Computed values

zincblende GaAs / DFT (PBEsol) / bulk modulus 66 GPa; vs expt.: bulk modulus 74.7 GPa
silver manganese vanadium oxide (Ag₂MnV₃O₈) (R3m) / SevenNet-0 (machine-learned potential) (remark: not the ground state) / bulk modulus 69 GPa
Al4P3As (P-4m2) / SevenNet-l3i5 (machine-learned potential) / bulk modulus 83 GPa
ordered NaTa₀.₅Nb₀.₅O₃ (P4/mmm) / SevenNet-0 (machine-learned potential) / bulk modulus 186 GPa
zirconium arsenide (ZrAs) (F4̄3m) / DFT (PBEsol) / bulk modulus 81 GPa
tantalum molybdenum ruthenium silicide (Ta₂MoRu₃Si₃) (Amm2) / PET-OMAD-S (machine-learned potential) / bulk modulus 246 GPa
tungsten tin oxide (WSnO₄) (Cmmm) / PET-OMAD-S (machine-learned potential) / bulk modulus 188 GPa; vs expt.: WSnO4 (Pnna): bulk modulus 73.6 GPa (synchrotron powder XRD in a diamond-anvil cell)
Ta₂WCN₂ (P6̄m2) / PET-OMat-S (machine-learned potential) / bulk modulus 333 GPa
Mn-Fe-Pd compound MnFePd (I4mm) / MACE-MPA-0 (machine-learned potential) (remark: doubtful: it relaxed to a cell whose proportions differ from the given one's by over 8%) / bulk modulus 111 GPa
ScMg₂Se₃F (P6̄m2) / PET-OMat-S (machine-learned potential) / bulk modulus 73 GPa
gallium phosphide (GaP) (P6₃/mmc) / MACE-MPA-0 (machine-learned potential) / bulk modulus 93 GPa; vs expt.: GaP (F-43m): bulk modulus 91.43 GPa
nickel sulfide (NiS) (Fm3̄m) / DFT (PBEsol) / bulk modulus 158 GPa; vs expt.: NiS (NiAs type, P63/mmc): bulk modulus 156 GPa (isothermal, powder XRD)
trigonal Te / revPBE+D3(BJ) / bulk modulus 45 GPa; vs expt.: bulk modulus 23 GPa (298 K, isothermal)
WRh (P-6m2) / vdW-DF-C09 / bulk modulus 318 GPa
NiAs-type TiAs, relaxed from the NiAs structure type / DFT (PBE) / bulk modulus 116 GPa
TiGeSi₄N₈ (I4̄) / PET-OMat-S (machine-learned potential) / bulk modulus 219 GPa